DFT results

Calculations on the Fe3Co2Ni(11-20) surface (space group P3m1, No. 156) (film thickness 4.9 Å) with HSE06 (remark: not the ground state) yield a largest on-site spin moment of 3.294 Bohr magnetons.
With SG4, we obtain for a (10-10) slab of CaBi (≈13 Å thick, Ca → Mg substitution at the outermost Ca sites) a theoretical energy gap of 0.0 eV.
With PBEsol, we obtain for the Rh5Ni4(001) surface (space group I4/mmm, No. 139) (film thickness 3.6 Å) a surface energy σ of 2.6 J/m^2.
Calculations on the (100) surface of U2Co2Sn (space group P4/mbm) (7.2 Å film) with r2SCAN (remark: doubtful: it includes the strain energy of another functional's geometry) yield a surface energy σ of 1.5 J/m^2.
With r²SCAN+SOC, we obtain for the La8Ag2Al(110) surface (space group C2/m, No. 12) (film thickness 14.8 Å) an electron work function of 2.7 eV.
With r2SCAN, we obtain for the TaNbW2(110) surface (space group P4/mmm, No. 123) (film thickness 9.1 Å) a surface energy σ of 3.0 J/m^2.
Calculations on a neutral Co vacancy defect (VCo) in ScCo2 (space group Fd-3m, No. 227) (24-atom simulation cell, Sc-rich chemical potentials) with MACE-MPA-0 (machine-learned potential) yield a ΔEf of 1.5 eV.
Calculations on the (100) facet of Cu2SnS3 (dicopper tin trisulfide) (space group Cmc21, No. 36) (film thickness 11.4 Å) with AM05 yield an electron affinity of 4.5 eV.
Calculations on Mg7NiO8 (space group P4/mmm) with HISS yield a theoretical largest gap near EF of 4.747 eV, a theoretical gap between the highest occupied and lowest unoccupied levels of 4.747 eV and a largest on-site spin moment of 1.774 Bohr magnetons.
With HSE06, we obtain for a neutral As vacancy defect (VAs) in NaZr2AsTe2 (space group R-3m, No. 166) (supercell size: 24 atoms) a DOS within ~0.4 eV of EF of 0.315 states/eV per atom.
Calculations on NiPd5Fe2 (space group I4/mmm, No. 139) with r2SCAN (remark: doubtful: it includes the strain energy of another functional's geometry) yield an E_mix (ref. Ni3Fe and Pd3Fe, both Pm-3m) of 27.19 meV per atom.
Calculations on Y2Rh3Si (space group P63/mmc, No. 194) with r²SCAN+SOC yield a DOS within ~0.4 eV of EF of 0.491 states/eV per atom.
Calculations on HfZr2TiMo2O12 (space group P1, No. 1) with r2SCAN (remark: doubtful: it includes the strain energy of another functional's geometry) yield an E_mix (ref. ZrTiMoO6 and HfZrMoO6, both Cm) of -1.490 meV per atom.
With LDA, we obtain for the InAl4As4Sb(11-20) surface (space group R3m, No. 160) (film thickness 4.1 Å) an electron affinity of 3.8 eV.
Calculations on a neutral Sb vacancy defect (Va(Sb)) in Hf6VSb2 (space group P31m, No. 157) (27-site supercell, all Δμ = 0 relative to the elemental phases) with MACE-MPA-0 (machine-learned potential) yield a ΔEf of 3.4 eV.
With r2SCAN, we obtain for a neutral Sn vacancy defect (VSn) (site 2 of 2) in Y8InSn5 (space group I-4, No. 82) (28-site supercell, all Δμ = 0 relative to the elemental phases) a ΔEf of 2.9 eV.
With PBEsol, we obtain for a neutral Hf vacancy defect (VHf) (next to 4 Au, 6 Hf and 3 Zn) in Hf4AuZn3 (space group Pmm2, No. 25) (supercell size: 32 atoms) a DOS within ~0.4 eV of EF of 0.883 states/eV per atom.
With r2SCAN, we obtain for the InAl4PSb4(100) surface (space group I-4, No. 82) (film thickness 14.4 Å) a valence band maximum below the vacuum level of 5.1 eV.
Calculations on the (001) surface of Ti5NbZn6 (space group Immm) (11.9 Å film) with r2SCAN (remark: doubtful) yield an electron work function of 3.8 eV.
With BLYP, we obtain for FePd3 (space group I4/mmm, No. 139) (remark: doubtful: it includes the strain energy of another functional's geometry) an E_form of -0.1 eV/atom. In the lab, FePd3 (Pm-3m) shows a formation enthalpy of -63.99 kJ/mol, or -0.1658 eV/atom (high-temperature direct synthesis calorimetry).
Calculations on the SrZnCl4(001) surface (space group I41/a, No. 88) (film thickness 3.6 Å) with HSE06 yield a surface energy σ of 0.2 J/m^2.
Calculations on YAlC (space group Cmcm, No. 63) with HSE06 (remark: doubtful: it includes the strain energy of another functional's geometry) yield an E_form of -0.5 eV/atom.
Calculations on the Zr3N2(11-20) surface (space group R3m, No. 160) (film thickness 4.8 Å) with HSE06 (remark: doubtful: it includes the strain energy of another functional's geometry) yield a surface energy σ of 2.2 J/m^2.
With TM, we obtain for Mo4C3 (space group R3m, No. 160) (remark: doubtful: the average over energy may be far from the value at the Fermi level itself, and can even change the other way) a DOS within ~0.4 eV of EF of 0.568 states/eV per atom.
Calculations on Al4Se3SCl4 (space group P3m1, No. 156) with PET-MAD-S 1.6+D3(BJ) (machine-learned potential) yield an atomic volume of 25 Å³/atom.
With PET-MAD-S 1.6 (machine-learned potential), we obtain for the (0001) surface of CuZnAs (space group P-3m1) (21.6 Å film) a surface energy σ of 0.6 J/m^2.
Calculations on the Sr2P(001) surface (space group Fd-3m, No. 227) (film thickness 9.3 Å) with SevenNet-l3i5 (machine-learned potential) yield a surface energy σ of 0.4 J/m^2.
Calculations on Mn replacing Si (MnSi) (site 2 of 3) in Nb5Si3 (pentaniobium trisilicide) (space group Fmmm, No. 69) (on 1 of 12 sublattice sites) with MACE-MPA-0 (machine-learned potential) yield a substitution energy E_sub of 2.0 eV.
Calculations on TiIrZn2 (space group F-43m, No. 216) with PBEsol yield a lowest optical-branch frequency at the BZ center (negative for an imaginary mode) of 119.5 1/cm.
Calculations on the B5P2AsSb2(100) surface (space group C2, No. 5) (film thickness 11.5 Å) with PBEsol yield a surface energy σ of 1.9 J/m^2.
With PBEsol, we obtain for B replacing C (BC) (3-fold site) in Y2Cr2C3 (space group C2/m, No. 12) (on 1 of 12 sublattice sites) a DOS within ~0.4 eV of EF of 0.608 states/eV per atom.
Calculations on Au replacing Ni (AuNi) in NbNi2Al (space group P4/mmm, No. 123) (with 12.5% gold) with SG4 yield a DOS within ~0.4 eV of EF of 0.713 states/eV per atom.